Formula & Space group & System & experiment & Method & Remark & Result \\
\hline
Ru$_3$Ir (100) & #59 & thickness t = 4.3 Å & - & WC & doubtful: it includes the strain energy of another functional's geometry & γ$_{surf}$ 2.9 J/m2 \\
In5GaSe4S2 & P3m1 & Cl substituting for S (site 2 of 2), 1 in 6 & - & rVV10 & - & substitution energy 0.5 eV \\
MgLaRu$_2$Ge$_2$ & #99 & point defect $\mathrm{Cu_{Ru}}$, 1 of 8 replaced & - & r²SCAN & - & a 4.275 Å; c lattice constant 6.525 Å; mean distance between the dopant and its 4 nearest neighbours 2.491 Å; lattice volume change on a per-atom basis -0.411 % \\
Co$_2$B & #139 & - & Co2B (tetragonal CuAl2-type, I4/mcm): ordered moment 0.8 μB (for Co) & r2SCAN+rVV10 & - & density of states within about 0.4 eV of the Fermi energy 1.029 states/eV per atom; spin polarization P close to the Fermi level -71.32 %; largest atomic spin magnetic moment 1.118 Bohr magnetons \\
TlSe-type In$_{0.5}$Ga$_{0.5}$Te (100) & - & thickness t = 8.3 Å & - & r²SCAN & - & ionization potential (IP) 5.4 eV \\
Ti$_2$GaN & - & (11-20) thin film, with a thickness of about 9 Å, orientation given in the ordered crystal's own axes & - & r²SCAN & - & calculated energy gap 0.0 eV \\
Hf$_5$Ru$_6$Sn & #71 & point defect $\mathrm{B_{i}}$ (q = 0), 24-atom host supercell & - & HSE & - & density of states within about 0.4 eV of the Fermi energy 0.201 states/eV per atom \\
L12 FePd3 & Pm-3m & (311) surface, 4.6 Å film & - & GGA-PBEsol & doubtful & spin polarization P close to the Fermi level -42.90 % \\
Ca$_2$CrPO$_7$ & #8 & point defect $\mathrm{F_{i}}$ (q = 0), 33-atom cell, μ$_i$ = μ$_i$(pure element) & - & GGA-PBEsol & - & defect formation energy -2.5 eV \\
PtSSe & - & isolated sheet & - & TASK & - & ionization potential (IP) 6.2 eV \\
BaPbSn$_2$O$_6$ & #25 & point defect $\mathrm{La_{Ba}}$, 1 of 4 replaced & - & GGA-PBEsol & - & substitution energy -1.1 eV \\
ordered Ba$_{2.5}$Sr$_{0.5}$TaN$_3$ & #38 & - & - & PET-MAD-S 1.6+D3(BJ) (machine-learned potential) & - & volume 22 A^3/atom \\
Ta$_5$Se$_2$ & - & point defect $\mathrm{V_{Se}}$ (q = 0) in a sheet, Se-rich limit, 28-atom supercell & - & r²SCAN & - & defect formation energy 2.5 eV \\
Ag$_2$WSe$_4$ & - & vanadium incorporated on the W sublattice in a sheet, 1 of 4 replaced & - & r²SCAN & - & calculated widest band gap in the vicinity of the Fermi level 1.121 eV; calculated E$_{gap}$ (HOMO-LUMO) 0.000 eV \\
ordered PdTe$_{1.25}$S$_{0.75}$ & #156 & - & - & SCAN+rVV10 & - & density of states within about 0.4 eV of the Fermi energy 0.431 states/eV per atom \\
RbMgSbBr$_6$ (11-20) & #149 & thickness t = 7.1 Å & - & PBEsol+D3 & - & ionization potential (IP) 6.6 eV \\
cubic Ra2YMoO6 & Fm-3m, #225 & neutral Y on the Ra site, 30-atom cell & - & GGA-PBEsol & - & density of states within about 0.4 eV of the Fermi energy 0.434 states/eV per atom \\
HfNbInC (11-20) & #164 & thickness t = 8.1 Å & - & r²SCAN & - & γ$_{surf}$ 2.3 J/m2 \\
TiIr & Cmcm & (010) surface, 4.1 Å film & - & r2SCAN+SOC & doubtful: the cells may differ in a second way, such as a distortion that only some of them made, so their differences needn't come from the stated change & density of states within about 0.4 eV of the Fermi energy 0.870 states/eV per atom \\
In2BiSbTe4 & P2/m & Se substituting for Te (next to 2 Bi, 3 In and 1 Sb), 1 in 16 & - & rev-vdW-DF2 & doubtful: it includes the strain energy of another functional's geometry & substitution energy -0.2 eV \\
HgZn$_2$S$_2$Se (11-20) & #160 & thickness t = 9.8 Å & - & HISS & - & EA 3.8 eV \\
CaMnFeSi$_2$ (100) & #119 & thickness t = 7.7 Å & - & BLYP & doubtful: it includes the strain energy of another functional's geometry & γ$_{surf}$ 1.4 J/m2 \\
KHSe$_3$ (001) & #2 & thickness t = 6.3 Å & - & HSE & - & ionization potential (IP) 5.6 eV \\
Cs$_2$PdTe$_2$ (010) & #71 & thickness t = 16.4 Å & - & HSE & - & calculated energy gap 1.1 eV \\
ordered Cs$_{0.5}$Rb$_{0.5}$NaSe$_{0.5}$S$_{0.5}$ & #44 & - & - & DFT-LDA & doubtful: it includes the strain energy of another functional's geometry & ΔH$_{mix}$ relative to CsRbNa$_2$S$_2$ (P4mm) and CsRbNa$_2$Se$_2$ (P4mm) 4.357 meV atom⁻¹ \\
Au2Sn2Sb & Cmc21 & (010) surface, 12.6 Å film & - & GGA-PBEsol & - & density of states within about 0.2 eV of the Fermi energy 0.435 states/eV per atom \\
CaMg$_2$P$_2$O$_8$ (10-11) & #147 & thickness t = 7.7 Å & - & r²SCAN & - & EA 1.7 eV \\
KCdCO$_3$F & #188 & point defect $\mathrm{N_{O}}$, 1 of 18 replaced & - & r2SCAN+rVV10 & - & net magnetic moment of the simulation cell (spin only) 1 Bohr magnetons; largest atomic spin magnetic moment 0.400 Bohr magnetons \\
Hf$_5$N$_2$ & #2 & point defect $\mathrm{Ti_{Hf}}$ (site 3 of 3), 1 of 20 replaced & - & MACE-MPA-0 (machine-learned potential) & - & substitution energy 0.1 eV \\
HgGa$_4$Sb$_4$Se & #160 & point defect $\mathrm{Al_{Ga}}$ (site 4 of 4), 1 of 16 replaced & - & HSE & - & calculated widest band gap in the vicinity of the Fermi level 0.583 eV; calculated E$_{gap}$ (HOMO-LUMO) 0.583 eV \\
MgLaPtGe2 & I-4m2 & neutral La-on-Mg antisite, 25-atom cell, from the pure elements & - & SevenNet-0 (machine-learned potential) & - & defect formation energy 0.7 eV \\
Ta$_3$WMo$_8$ & #71 & - & - & GGA-PBEsol & - & calculated energy gap 0.0 eV \\